DFT results

compound  symmetry  case  method  remark  result  expt.
triclinic C9H9ClN2O2  P-1, #2  +2.4% biaxial strain in the (001) plane  r2SCAN+D3(BJ)-ATM  -  atomic volume 10.0 Å³ per atom  unstrained C9H9ClN2O2 (P-1): volume = 10.20 Å³/atom (298 K, diffraction)
orthorhombic Pd1 Sn4  Ccce, #68  +1% uniaxial strain along [100]  MS1  doubtful  density of electronic states g(E) within roughly 0.2 eV on either side of the Fermi level 0.394 states/eV per atom  -
Ba3SnTe4  Pmm2  -  GLLB-SC  -  CBM effective mass 0.78 m0  -
cubic Co1 Cu4 Nb1  F-43m, #216  -3% biaxial strain in the (001) plane  GGA-PBEsol  doubtful: the average over energy may be far from the value at the Fermi level itself, and can even change the other way  density of electronic states g(E) within roughly 0.2 eV on either side of the Fermi level 0.414 states/eV per atom  -
orthorhombic F6 Ir1 N1 O2  Cmmm, #65  -  MS1  -  net magnetization 0.20 Bohr magnetons per atom  -
BaRhSbO6  P-31c  -  MACE-MPA-0 (machine-learned potential)  -  second-order elastic constant C44 22.41 GPa; νH 0.337; longitudinal sound velocity vl (polycrystalline) 4.760 km/s; transverse elastic wave velocity in the polycrystal 2.360 km/s; θD from elastic constants 311.1 K  -
LiMnAu4Zn2  P4/mmm  -  GGA-PBEsol  not the ground state  density of electronic states g(E) within roughly 0.2 eV on either side of the Fermi level 0.342 states/eV per atom; spin polarisation of the electronic states near the Fermi level -16.22 %; maximum site-projected spin moment 3.750 Bohr magnetons  -
hexagonal GaS  -  +2.25% shear strain between [11-20] and [1-100]  r2SCAN+D3(BJ)  -  CBM effective mass 0.45 m0  -
hexagonal Fe1 S1  P-6m2, #187  at 3 GPa  GGA-PBEsol  not the ground state  atomic volume 12.4 Å³ per atom  Fe1 S1 (P-62c) at ambient pressure: volume = 15.09 Å³/atom (diffraction)
orthorhombic Al3 Pt1 Ru2  Cmmm, #65  -  r2SCAN+rVV10  -  atomic volume 13.4 Å³ per atom  -
orthorhombic Al5 Ta1 Ti6  Cmmm, #65  -  optPBE-vdW  -  density of electronic states g(E) within roughly 0.4 eV on either side of the Fermi level 0.912 states/eV per atom  -
rhombohedral Ca1 Ga1 S1 Sb1  R3m, #160  -  HSE  -  calculated energy gap 1.30 eV  -